Simulation summary

galena (PbS) (space group Fm-3m, no. 225), (001) face, film thickness 9.0 Å by DFT (PBE) → ionization energy 4.50 eV; vs experimental value: PbS (Fm-3m): ionisation energy = 5 eV (photoemission threshold)
beta-GaS, two-dimensional structure, number of layers: 1 by DFT-LDA → ionization energy 6.49 eV; vs experimental value: GaS (P63/mmc): ionisation energy = 6.5 eV (ultraviolet photoemission in ultrahigh vacuum)
Cd2SeTe(11-20) (space group P3m1, no. 156), film thickness 6.7 Å by HSE06@PBE → ionization energy 6.06 eV
zinc-blende GaSb (space group F-43m), (110) surface, 4.3 Å film by DFT (PBE) → ionization energy 4.64 eV; vs experimental value: ionisation energy = 4.76 eV (single crystal, (110) face, photoelectric threshold)
HfO4Ti(100) (space group C2/m, no. 12), film thickness 5.1 Å by r²SCAN+rVV10 → ionization energy 6.26 eV
β-NaFeO2-type InLiSe2(010), film thickness 8.6 Å by PBE0@PBE → ionization energy 7.06 eV
3R-S2W, two-dimensional structure, number of layers: 2 by DFT (PBE) (remark: doubtful) → ionization energy 5.21 eV; vs experimental value: S2W (R3m): ionisation energy = 5.74 eV (film, 1 layer)
MgO2Zn(11-20) (space group P3m1, no. 156), film thickness 8.2 Å by DFT (PBEsol) → ionization energy 5.76 eV
CO2Si2 (space group I-4m2, no. 119), two-dimensional structure, number of layers: 3 by PBE+D3(BJ) → ionization energy 7.12 eV
S5SeSn3 (space group R3, no. 146), two-dimensional structure, number of layers: 2 by HSE06 hybrid DFT (remark: doubtful) → ionization energy 7.25 eV
α-AgGaO2(11-20) (space group R-3m, no. 166), film thickness 9.0 Å by DFT-LDA → ionization energy 5.67 eV
AsClFe(010) (space group Pmn21, no. 31), film thickness 22.9 Å by DFT (PBE) (remark: doubtful) → ionization energy 4.81 eV
Sb2Se3, sheet by HSE06@PBE → ionization energy 5.50 eV
WSeTe (space group Pnma), sheet, 2 layers by HSE06@PBE → ionization energy 4.84 eV
ScSbSeTe2, neutral Te-on-Se antisite in a sheet, 35-atom cell by HSEsol (remark: doubtful) → ionization energy 5.48 eV
cubic Ag2O(111) (space group Pn-3m, no. 224), film thickness 13.6 Å by HSE06+D3(BJ) → ionization energy 5.44 eV